We ran r2SCAN+D3(BJ) on lutetium(III) iodide (LuI₃) (P6₃/m) (applied [0001]–[112̄0] shear of +3.6%) and found that its calculated bandgap energy is 2.71 eV. In the lab, unstrained LuI3 (R-3) shows a band gap of 4.2 eV.

When BaSrGa₂F₁₀ (Imm2) is calculated with PET-MAD-S 1.6+D3(BJ) (machine-learned potential), the lowest zone-center optical phonon frequency (negative if imaginary) is -112.8 cm^-1.

We ran r²SCAN on Li₇TaO₆ (R3) (+1% biaxial (101̄0) strain at constant perpendicular cell length) (remark: doubtful) and found that its effective mass of electrons is 2.69 mₑ.

When Os2O2BrCl3 (C2) is calculated with rev-vdW-DF2, the E_form is -0.77 eV per atom.

We ran r²SCAN on BaMgCu (P4/nmm) (+2% biaxial strain in the (001) plane) (remark: doubtful) and found that its out-of-plane strain normal to (001) is -3.919 %.

When VCo3 (Pm-3m) (+1.6% biaxial strain in the (001) plane) is calculated with r²SCAN, the D_calc is 8.843 g cm⁻³, the ⟨dNN⟩ is 2.461 angstrom, the d_min(V–first shell) is 2.461 angstrom, the longest center-to-vertex distance in the V coordination polyhedron is 2.498 angstrom and the out-of-plane strain normal to (001) is -1.442 %.

We ran DD-r2SCANH on Rb₂ZnCl₂Br₂ (I4/mmm) and found that its calculated minimum direct band gap is 5.879 eV.

When Mo₃VTe₈ (Pmm2) is calculated with rVV10, the volume is 26.4 A^3/atom.

When Ta₂Co (I4/mcm) (+1% isotropic strain within the (110) plane) is calculated with r²SCAN, the lattice parameter a is 6.081 angstrom, the c is 5.017 angstrom, the D_calc is 15.07 g cm⁻³, the ⟨dNN⟩ is 2.571 angstrom, the d_min(Co–first shell) is 2.509 angstrom and the longest center-to-vertex distance in the Co coordination polyhedron is 2.617 angstrom. Measurements on unstrained Ta2Co (I4/mcm) find a = 6.116, c = 4.969 Å (diffraction).

We ran HSE on Sr₃Fe₂O₄Cl₂ (I4/mmm) (remark: doubtful: the run may have ended in a false, metastable or unconverged electronic or spin state) and found that its near-Fermi-level density of states (DOS, window half-width ≈ 0.4 eV) is 0.081 states/eV per atom and its DOS spin polarization near EF is -99.99 %.

When Zr3TaNb8 (R3m) is calculated with HSE, the volume is 19.5 A^3/atom.

We ran HSE06+D3(BJ) on O (C2/m) (at 4.5 GPa) and found that its calculated minimum direct band gap is 1.865 eV.